First-principles data

Formula  Space group  Case  Theory  Calculated energy band gap [eV]  experimental value
La3CuSiSe7  P63, #173  -  HISS+SOC  2.46  -
TaCo3Zn2 intermetallic  P4/mmm, #123  -  r2SCAN  0.00  -
indium aluminum nitride (InAl4N5)  Imm2, #44  -  HSEsol  3.37  Al0.8In0.2N (alloy, P63mc): band gap 4.24 eV (film, along c, 300 K, spectroscopic ellipsometry)
HfSc3Ni2  Fmm2  -  HSE06  0.00  -
B2CS  I-42d  -  M05  3.04  -
cuprite Cu2O  -  -  PBEsol  0.55  band gap 2.17 eV (cuprite, single crystal, 1.2 K, optical absorption)
indium gallium arsenide (InGa3As4)  Pmm2, #25  -0.5% equibiaxial strain in (010)  HISS  1.46  In0.25Ga0.75As (alloy, F-43m): band gap 1.18 eV (film, strained on GaAs, optical measurement)
OsGaTl intermetallic  I4mm, #107  -  SCAN  0.00  -
tantalum titanium carbide (TaTiC2)  P-6m2, #187  -  HISS  0.00  -
wurtzite CdSe  P63mc, #186  under an applied pressure of 2 GPa  DD-RSH-CAM  1.83  CdSe (wurtzite, P63mc) at ambient pressure: band gap 1.75 eV (298 K)
vacancy-ordered double perovskite Rb2PtCl6  Fm-3m  -  PBEsol  1.78  -
aluminum tungsten oxide (Al2WO6)  P-31m, #162  -3.6% equibiaxial strain in (0001)  DD-r2SCANH  4.81  -
PtO2  P63mc  -1% biaxial strain in the (0001) plane  LDA  1.33  PtO2 (P-3m1): band gap 1.8 eV (nanostructure, quoted from Jin et al.)
LaYCo  Immm  -  HSE06  0.00  -
rhenium chromium boride (ReCrB2)  Amm2, #38  -  HSE06  0.00  -
cesium bismuth oxide (Cs2Bi2O5)  P1, #1  under uniaxial strain of -1.5% in the [100] direction  GW (G0W0@PBEsol)  2.74  -
ZrNb4 intermetallic  C2/m, #12  using the TiNb4 cell parameters  HSEsol  0.00  -
BeHF  I212121  -3% biaxial strain in the (100) plane  PBEsol  6.38  -
copper indium scandium oxide (Cu2InScO4)  C2/m, #12  using the Cu2InAlO4 cell parameters  LC-ωPBE+SOC  8.36  -
InAl7N5As3  Pm  -  HSE06  0.28  -
NaBaSeF  P4/nmm, #129  -  r2SCAN+D3(BJ)-ATM  3.52  -
1T-GeI2  -  -  optB88-vdW  1.91  band gap 2.59 eV (optical measurement)
Pt2Al3  I4/mmm  -  HSE06  0.00  -
RbAg2H2F  I4/mmm  on the lattice of RbK2H2F  DD-RSH-CAM  3.45  -